Calculated properties

Formula  Symmetry  System  measured  Method  Volume [Å³ per atom]
CuSiO$_{3}$  Pmma, no. 51  -  CuSiO3 (R-3): volume 15.50 Å³/atom (diffraction)  r2SCAN+rVV10  11.2
ZnO$_{0.077}$S$_{0.923}$  F$\bar{4}$3m, no. 216  randomly mixed alloy  -  r2SCAN  18.8
Sc$_{3}$NiC$_{4}$  Immm, no. 71  -  -  r2SCAN  11.1
ScAgZn$_{10}$  Pmmm, no. 47  -  -  r2SCAN  15.6
Zr$_{2}$Ru$_{3}$Si$_{4}$  C2/c, no. 15  -  -  r2SCAN  14.8
Ni0.5Mn0.5WO4  P2/c  random alloy  -  r2SCAN+U  11.1
VSbO5  C2/c  random alloy  -  r2SCAN  10.9
Dy$_{0.25}$In$_{0.75}$TaO$_{4}$  P2/c, no. 13  randomly mixed alloy  -  r2SCAN  12.2
1T-SnSe$_{2}$  P$\bar{3}$m1, no. 164  -  volume 25.64 Å³/atom (diffraction)  r2SCAN+rVV10  26.3
BaVOF$_{4}$  Fdd2, no. 43  -  volume 14.40 Å³/atom (diffraction)  r2SCAN+U  14.3
RbTaOBr4  C2  -  -  r2SCAN+rVV10  27.7
BaCuP  P6$_{3}$/mmc, no. 194  -  -  r2SCAN  23.3
Zn$_{0.111}$Mg$_{0.889}$Se  F$\bar{4}$3m, no. 216  randomly mixed alloy  -  r2SCAN+rVV10  25.6
YbRh$_{2}$Si$_{2}$  I4/mmm, no. 139  -  -  r2SCAN  16.2
Sr$_{3}$Pt  Cmcm, no. 63  -  -  r2SCAN+rVV10  37.4
Pt0.25Pd0.75Ge  Pnma  random alloy  -  r2SCAN  16.2
CuSn$_{2}$As$_{3}$  Cc, no. 9  -  -  r2SCAN+rVV10  25.2
MgZnO2  R-3m  -  -  r2SCAN  9.5
SrCu$_{0.75}$Ag$_{0.25}$As  P6$_{3}$/mmc, no. 194  randomly mixed alloy  -  r2SCAN  23.0
Ir0.25Rh0.75Ge  Pnma  random alloy  -  r2SCAN  15.2
Cd3MnCl8  R-3m  -  -  r2SCAN+U+rVV10  24.2
Cr2F5  C2/c  -  volume 12.87 Å³/atom (diffraction)  r2SCAN+U  12.8
InSb$_{0.622}$As$_{0.378}$  F$\bar{4}$3m, no. 216  randomly mixed alloy  -  r2SCAN+rVV10  32.1
spinel CoRh$_{2}$O$_{4}$  -  -  -  r2SCAN+U  11.1